According to DFT-PBEsol, tetragonal MnFeB in No. 127 (SL with (m, n) = (1, 1)) has a V/N of 8.5 A^3/atom.
At the DFT (r2SCAN) level, orthorhombic LaSc₃As₂P₂ in No. 35 (SL with (m, n) = (2, 2)) shows a V/N of 22.0 A^3/atom.
At the SevenNet-l3i5 (machine-learned potential) level, Au2In2Sn in P3m1 shows a V/N of 25.3 A^3/atom.
At the MACE-MPA-0 (machine-learned potential) level, cubic KRbInCuCl₆ in No. 216 (SL with (m, n) = (1, 1)) shows a V/N of 26.7 A^3/atom.
According to EAM (force field), monoclinic CoAgCu₄ in No. 12 (SL with (m, n) = (2, 2)) has a V/N of 12.9 A^3/atom.
At the DFT-PBEsol level, tetragonal Ir₂Ni₃ in No. 139 shows a V/N of 12.0 A^3/atom.
According to rMS-RPBEl, cubic HfCu₃ in No. 221 has a V/N of 14.5 A^3/atom.
At the DFT (r2SCAN) level, tetragonal zinc gallium selenide (ZnGa₂Se₄) in No. 111 shows a V/N of 24.0 A^3/atom.
According to HSE12, orthorhombic TaMoCoRh in No. 47 has a V/N of 14.0 A^3/atom.
According to DFT-PBEsol, orthorhombic BaSrOTe in No. 28 (SL with (m, n) = (2, 2)) has a V/N of 28.7 A^3/atom.
At the DFT-PBEsol level, cubic FeCo₂Zn in No. 225 shows a V/N of 11.0 A^3/atom.
According to DFT-PBEsol, LaGaTeSe in Pm (2 + 2 superlattice) has a V/N of 26.2 A^3/atom.
According to MACE-MPA-0 (machine-learned potential), YPtPdIn in P63mc has a V/N of 20.8 A^3/atom.
In experiments on TiSe (P63/mmc), the volume is 17.06 Å³/atom (diffraction). According to TM, hexagonal titanium monoselenide (TiSe) in No. 187 has a V/N of 16.8 A^3/atom.
At the DFT-PBEsol level, HfNbCS in P-6m2 shows a V/N of 13.9 A^3/atom.
According to DFT (r2SCAN), trigonal FrKAu₂Te₂ in No. 164 has a V/N of 34.7 A^3/atom.